## CuPt-type CuGaS$_{2}$
DFT (PBE) results
volume: 19.7 Å³/atom
measured: CuGaS2 (I-42d): volume 18.72 Å³/atom (diffraction)

## W2SSe3 in P21/m
PET-OMat-S+D3(BJ) (machine-learned potential) results
volume: 19.4 Å³/atom